Calculated properties

CuPt-ordered GaAlAs2 (R3m) | G₀W₀@r2SCAN (with r2SCAN's spin-orbit coupling added) | calculated G0W0+SOC direct band gap 1.88 eV | calculated difference between the direct and fundamental band gaps (G0W0+SOC) 0.00 eV
Li₃LaAs₂(0001) surface (P3̄m1) | r2SCAN+rVV10 (remark: about 0.5 eV more on a face of like energy) | depth of the conduction band minimum below the vacuum level in semilocal DFT 2.67 eV | ionization potential (semilocal DFT) 3.30 eV
CdTi₂O₅ (Cmcm) | HSE06 | calculated bandgap energy 4.28 eV
K3GaTe3 (P21/c) | r2SCAN | r2SCAN-calculated ε_inf 4.57
Nd₂Rh₄In₃(010) surface (C2/m) | r2SCAN | γ_surf 0.93 J m-2
Dy₂Se₃ (dysprosium sesquiselenide) (Pnma), start: HSE06 | GW (G₀W₀@HSE06) (remark: 4f levels left out) | calculated bandgap energy 1.33 eV
Ti₂GaSi₃(001) surface (Amm2) | r2SCAN | γ_surf 1.87 J m-2
Zr2BS (R-3m) | r2SCAN+rVV10 | ΔE_f -1.38 eV/atom
CuPdTe₄ (P2/m) | r2SCAN | ΔE_f -0.17 eV/atom
Ce2Si2O7 (P21/c) | r2SCAN | mean atomic volume 14.1 Å³ per atom; vs measured: volume 14.09 Å³/atom (298 K, diffraction)
cubic barium metatitanate(211) surface (Pm3̄m) | r2SCAN (remark: may be polar) | γ_surf 2.18 J m-2
cubic Laves phase LaRu₂ | r2SCAN | mean atomic volume 18.9 Å³ per atom; vs measured: volume 19.05 Å³/atom (diffraction)
wurtzite ZnO (P63mc), Cu on Zn's site | r2SCAN, against HSE06's band edges | donor transition level below the conduction band minimum 1.57 eV | depth of the defect's deepest level from the nearer band edge 0.95 eV | peak emission energy E_em of the defect 1.21 eV | classical energy barrier to non-radiative capture at the defect 0.98 eV
Ti₂AlGe₃ (Amm2) | r2SCAN+rVV10 | ρ 6.01 g/cc | energy relative to competing phases -11 meV per atom | cohesive energy (E_coh) 4.80 eV/atom | total density of states (TDOS) at E_F 0.30 per eV per atom
MoMn₃Ni₁₂ (Im3̄m) | r2SCAN | max. atomic moment 3.66 μ_B | magnetization 1.09 T | unsigned degree of spin polarisation at E_F 31 % | energetic preference for ferromagnetism over the lowest-lying alternative ordering 39 meV per magnetic atom
Y₂Pd₅Zn₅(010) surface (Pmmm) | r2SCAN | γ_surf 1.34 J m-2
TiReB (P-62m), (20-21) surface | r2SCAN | vacuum work function 4.40 eV
UCu5Al7 (Imm2) | r2SCAN | mean atomic volume 14.8 Å³ per atom
Pr3Al4Si6 (P-3m1) | r2SCAN | bulk elastic modulus 81 GPa
SrPb₃S₄ (Cmmm) | r2SCAN+rVV10 | bulk elastic modulus 59 GPa
CsDyZnTe₃ (Cmcm), anion: Te | r2SCAN | hydrolysis energy (forming H₂Te) -0.48 eV per H₂O
Mg4Al3Cr4AsS16 (P2/m), (001) surface | r2SCAN (remark: may be polar) | γ_surf 0.82 J m-2
Pb2O3 (P21/c), compare: mixture | RPBE | V_0 (RPBE) 17.09 Å³ per atom | formation energy computed using the RPBE functional -0.814 eV/atom; vs measured: volume 15.28 Å³/atom (diffraction), formation enthalpy -491.7 kJ/mol (298 K)
InTeS (P2₁/c) | r2SCAN+rVV10 | ρ 4.73 g/cc | energy relative to competing phases 123 meV per atom | cohesive energy (E_coh) 3.17 eV/atom
ThGeSe (I4/mmm) | r2SCAN, for its lowest face | specific surface energy 0.41 J m-2 | workfunction ϕ 4.43 eV
Hf₂Si (dihafnium silicide) (I4/mcm) | RPBE (remark: +1.59 eV and +1.26 eV on other faces) | ΔE_H* − ΔE_Cl* (RPBE) 1.39 eV
Ag₇CuCr₈Hf₈S₃₂ (Fmm2) | HSE06 | calculated bandgap energy 1.56 eV
RbDyCdSe₃ (Cmcm), v(Se) (q = 0) center, Se-rich limit | r2SCAN+rVV10 | formation energy 2.79 eV
Li₃La₂(BO₃)₃ (P2₁/c), Hᵢ center | derived from HSE06, and from the study of a defect (r2SCAN, against HSE06's band edges) | H⁺ formation energy at the hydrogen donor level 2.00 eV
MgGeAs₂ (magnesium germanium diarsenide) (I4̄2d) | py-sc-fermi, on r2SCAN's energies with HSE06's band edges | E_F − E_V at 700 K 0.64 eV | common logarithm of the number of mobile holes per cubic centimetre at 700 K 14.7
Nb₂Mn₃Ir(101̄0) surface (P6₃/mmc) | r2SCAN | γ_surf 2.18 J m-2
Sc₆NpO₁₂(0001) surface (R3̄) | r2SCAN | γ_surf 0.93 J m-2